VMgGe (P4/nmm), pressure: 4 GPa by r2SCAN → volume 16.0 Å³/atom
AlSn2MgSr (I-4m2) by PET-OMAD-S (machine-learned potential) → formation energy -0.36 eV/atom
InSb by HSE12s → calculated band gap 0.31 eV; vs experimental value: band gap 0.18 eV (zincblende, 298 K)
In7P5As2 (R3m) by SCAN+rVV10 (remark: doubtful: it includes the strain energy of another functional's geometry) → formation energy -0.30 eV/atom
ZnCoRe2 (P4mm) by PET-OMat-S (machine-learned potential) → volume 13.7 Å³/atom
Sc2PO (R-3m) by r2SCAN → formation energy -2.29 eV/atom
Cs3PS3 (R3m), -1.5% uniaxial strain along [1-100] by TM → volume 32.2 Å³/atom
Ga2Al3P3Se3 (Pmm2) by HSE06 → formation energy -0.75 eV/atom
Ga4NP3 (Pmm2) by HSE06 → lowest optical phonon at the zone centre (negative if imaginary) 96.13 cm⁻¹
WV2 (P-3m1) by HISS → volume 13.9 Å³/atom
ScLiCs2Cl6 (P-3m1) by LDA (VWN) → calculated band gap 3.77 eV
InTl2Co4Mn (Pmmm) by AM05 → net magnetic moment 0.73 μB/atom
HgIrCu2 (P4/mmm) by PBEsol (remark: without LO-TO splitting) → highest zone-center phonon frequency 214 cm-1
SnNiSc (F-43m) by PBEsol → volume 18.8 Å³/atom; vs experimental value: SnNiSc (Pnma): volume 18.03 Å³/atom (diffraction)
HfSeH2 (R-3m), (0001) plane strained biaxially by -3% by rev-vdW-DF2 → energy relative to the unstrained cell 19.51 meV/atom, mean in-plane stress, positive in tension -8.575 GPa
SiP (R-3m), +2% (0001) biaxial strain, out-of-plane dimension fixed by BLYP+D3 → calculated band gap 0.59 eV; vs experimental value: unstrained SiP (Cmc21): band gap 1.71 eV
BeHg3S2Se2 (Fmm2), +1% biaxial strain in the (001) plane by vdW-DF-cx → volume 24.1 Å³/atom
Mo5ZrC6 (P4/mmm) by PET-MAD-S 1.6 (machine-learned potential) → shear modulus (Hill average) 123.3 GPa, Young's modulus (Hill average) 324.1 GPa, elastic constant C11 418.6 GPa, elastic constant C12 291.8 GPa, elastic constant C13 154.6 GPa, elastic constant C33 577.5 GPa
Zn2CaSSe2 (I-4m2) by r2SCAN → calculated band gap 2.11 eV
CuLaBaS3 (Cmcm) by PBEsol → static dielectric constant 14.7
ZrTi (I4/mmm) by HSE06 → calculated band gap 0.00 eV
HfTiNi2Ge4 (P4mm), at 10 GPa by PBEsol → volume 13.9 Å³/atom
TiNb2Ru (F-43m), at 9 GPa by N12 → calculated band gap 0.00 eV
Sc2RuIn (P4/mmm) by HSE06 → lowest optical phonon at the zone centre (negative if imaginary) 109.1 cm⁻¹
SnSi2Ge3 (Cm), +2% (001) biaxial strain, out-of-plane dimension fixed by r2SCAN (remark: without LO-TO splitting) → highest zone-center phonon frequency 435 cm-1
CoPtSi4 (P4/mmm), at 9 GPa by LAK → density of states within about 0.2 eV of the Fermi level 0.211 states/eV per atom
Ni3Si (Pm-3m), +2% uniaxial strain along [110] by r2SCAN → density 8.083 g/cm³, mean distance to the nearest neighbour 2.446 Å, shortest distance from Ni to its first shell of neighbours 2.446 Å, longest distance from Ni to its first shell of neighbours 2.499 Å, mean transverse strain -0.560 %; vs experimental value: unstrained Ni3Si (cubic, Pm-3m): density 7.9 g/cm³
ZrGe2 (Cmcm) by LDA → density of states within about 0.2 eV of the Fermi level 0.276 states/eV per atom
Ge7C (Pmm2) by PBEsol → density of states within about 0.2 eV of the Fermi level 0.071 states/eV per atom, shear modulus (Hill average) 55.54 GPa, Young's modulus (Hill average) 135.5 GPa, Poisson's ratio (Hill average) 0.220, Vickers hardness (empirical estimate) 8.386 GPa, longitudinal speed of sound in a polycrystal 5.304 km/s
CaSWO6 (P3) by optB88-vdW → volume 13.4 Å³/atom
AgCu (P6/mmm) by r2SCAN → density 8.623 g/cm³, mean distance to the nearest neighbour 2.583 Å, lattice constant a 5.104 Å, lattice constant c 4.390 Å, mean distance from the Ag site to its first shell of neighbours 2.696 Å; vs experimental value: AgCu (amorphous): density 9.75 g/cm³ (metallic glass)
GeSiC (Imm2), +3% strain along [100], no Poisson relaxation by GFN1-xTB (tight binding) → energy relative to the unstrained cell 9.682 meV/atom, uniaxial stress, positive in tension 6.679 GPa